First-principles data

compound	space group	measured	method	cell volume per atom [Å³/atom]
TiV2H6	Immm	-	r²SCAN	7
UMnC2	Pnma	-	GGA-PBE	11
cubic C4 Ta1 V3	Pm-3m	-	r²SCAN	10
hexagonal Ba1 Cd1 Si1	P63/mmc	-	r²SCAN	30
hexagonal Ba1 Be1 O4 Si1	P63	-	r²SCAN	13
orthorhombic Br1 Hg1 I1	Pmn21	-	r2SCAN+rVV10	36
cubic Al1 Lu1 Ni2	F-43m	-	r²SCAN	15
LaMgAuP2	P3m1	-	r²SCAN	22
monoclinic Li1 O6 V3	P21/c	-	r²SCAN	9
triclinic Ca1 Cd1 H4 O8 Si2	P1	-	r2SCAN+rVV10	10
Fe3BO6	Pnma	volume 9.60 Å³/atom (diffraction)	HSE	10
monoclinic F4 Li1 Mn1	C2/m	-	r2SCAN+rVV10	11
monoclinic Au1 I3 Rb1	C2/m	volume 40.85 Å³/atom (295 K, diffraction)	r2SCAN+rVV10	40
orthorhombic B4 Th1 V1	Cmmm	-	GGA-PBE	11
monoclinic Be1 H5 O5 Sc1	Cc	-	r2SCAN+rVV10	8
C15 ZrV2	Fd-3m	volume 17.15 Å³/atom (diffraction)	r²SCAN	17
triclinic LiOH·2H2O	P1	-	r2SCAN+rVV10	7
Sr2CoO2Cl2	I4/mmm	-	r2SCAN+U+rVV10	18
cubic La3 O12 V4	Im-3	-	GGA-PBE	12
trigonal Cl10 Mn7 S2	P-3m1	-	r2SCAN+U+rVV10	22
Na2AgInF7	Imma	-	r²SCAN	15
Mn2(BO3)(CO3)	P-1	-	r²SCAN	10
orthorhombic Ge1 Mn1 O3	Pnma	Ge1 Mn1 O3 (Pbca): volume 12.20 Å³/atom (diffraction)	r²SCAN	10
tetragonal N5 Nb4	I4/m	volume 11.28 Å³/atom (diffraction)	GGA-PBE	11
orthorhombic Bi2 Ge1 O5	Cmc21	volume 14.46 Å³/atom (diffraction)	r²SCAN	15
tetragonal Mn1 Rh1 Zn1	P4/mmm	-	r²SCAN	14
cubic Al1 Cr1 Mn1 Ru1	F-43m	-	r²SCAN	14
tetragonal Sc1 Zn12	I4/mmm	volume 15.36 Å³/atom (diffraction)	GGA-PBE	15
triclinic N2 O4 Sr1	P-1	-	HSE	17
orthorhombic Cs4 Ir2 Na2 O9	Fmmm	-	r²SCAN	20
SrCdSbH	P63mc	-	r²SCAN	25
monoclinic In1 Li1 O8 W2	C2/c	volume 11.47 Å³/atom (293 K, diffraction)	r2SCANh	11